DFT results

r²SCAN+rVV10 run on orthorhombic Sr4Sn2Se9 in Pbam, no. 55 finished: volume = 28 Å³/atom; vs observed: volume = 27.64 Å³/atom (293 K, diffraction)
r²SCAN+rVV10 run on monoclinic Na2SnSe3 in P21/c, no. 14 finished: volume = 27 Å³/atom
r²SCAN run on monoclinic Zr2NiGa3 in P2/m, no. 10 finished: volume = 17 Å³/atom
r²SCAN+D4 run on monoclinic Ge3AsTe6 in P21/m, no. 11 finished: volume = 29 Å³/atom
r²SCAN run on tetragonal Cu5Au6 in I4/mmm, no. 139 finished: volume = 15 Å³/atom
r²SCAN run on TlCa2Pb2Te5 in I4/mmm finished: volume = 34 Å³/atom
r²SCAN run on hexagonal SrCu2Al3 in P6/mmm, no. 191 finished: volume = 18 Å³/atom
r²SCAN0 run on Ca8Pt7GeF48 in R-3 finished: volume = 15 Å³/atom
r²SCAN run on triclinic Sr4TiN4 in P-1, no. 2 finished: volume = 18 Å³/atom
r²SCAN run on orthorhombic YPdSi in Pmmn, no. 59 finished: volume = 19 Å³/atom
HSE06+D3 run on triclinic Al(CH4ON2)(CH4PO3N2)(CH5PO3N2)2(OH)2 in P1, no. 1 finished: volume = 10 Å³/atom
r²SCAN+U run on Mn23SnF48 in P1 finished: volume = 13 Å³/atom